Simulation summary

tetragonal WV2 in #141 by HSE06 => calculated bandgap energy 0.0 eV
TiMnRhGe in F-43m, +0.8% biaxial strain in the (001) plane by HSE06 => calculated bandgap energy 1.0 eV
tetragonal Rb2Li2SeTe in #99, on the lattice of K2Li2SeTe by HSE06 => calculated bandgap energy 3.4 eV
trigonal AsNO in #145, on the lattice of PNO by HSE06 => calculated bandgap energy 4.3 eV
tetragonal Zr2VAuN in #123 by PBEsol+DMFT => calculated bandgap energy 0.0 eV
rhombohedral Ga7P3As2Sb2 in #160, +3.6% shear strain between [11-20] and [0001] by HISS => calculated bandgap energy 0.7 eV
trigonal ZrSiC2 in #156, at 2.5 GPa by DSH => calculated bandgap energy 1.4 eV
rhombohedral LaInTe2 in #160, +1% uniaxial strain along [11-20] by HSE06 => calculated bandgap energy 1.0 eV
ZrRuAuZn in Pmmm by HISS => calculated bandgap energy 0.0 eV
tetragonal MgHf2Pd3 in #123 by LDA+SOC => calculated bandgap energy 0.0 eV
zinc-blende beryllium sulfide in #216, -2% biaxial strain in the (110) plane by DSH => calculated bandgap energy 4.3 eV; vs experimental value: unstrained BeS (F-43m): band gap = 5.5 eV
cubic Ba2AlBiO6 in #225 by QSGW => calculated bandgap energy 2.4 eV
triclinic CuAgZnSiSTe3 in #1, -0.8% biaxial strain in the (001) plane by PBEsol0 (remark: doubtful: the k-points may have missed a band edge, or a crossing of bands) => calculated bandgap energy 1.7 eV
HgAlSeI in P3m1 by DD-RSH-CAM => calculated bandgap energy 2.5 eV
hexagonal HfPtNiGa in #187 by r2SCAN => calculated bandgap energy 0.0 eV
N in Immm, at 4.5 GPa by HSE06+D3(BJ) => calculated bandgap energy 8.4 eV; vs experimental value: N2 (Pa-3): optical gap = 8.5 eV (film, 6 K, VUV absorption)
tetragonal MgCdS2 in #123 by HSE06 => calculated bandgap energy 1.2 eV
trigonal Pd2Fe7 in #162 by TM => calculated bandgap energy 0.0 eV
triclinic RbInBr6 in #1 by r2SCAN => calculated bandgap energy 2.5 eV
rhombohedral KVCl6 in #148 by DD-PBE0 => calculated bandgap energy 2.4 eV
orthorhombic Ca2NiPtGa in #44, at 1.5 GPa by HSE06 => calculated bandgap energy 0.0 eV
rhombohedral Mg2SSe in #166, at 5 GPa by mBJ => calculated bandgap energy 3.1 eV
delafossite AgAlO2 in R-3m by PBEsol => calculated bandgap energy 1.5 eV; vs experimental value: optical gap = 3.6 eV (powder, diffuse reflectance)
tetragonal YHfAu4 in #123 by mBEEF => calculated bandgap energy 0.0 eV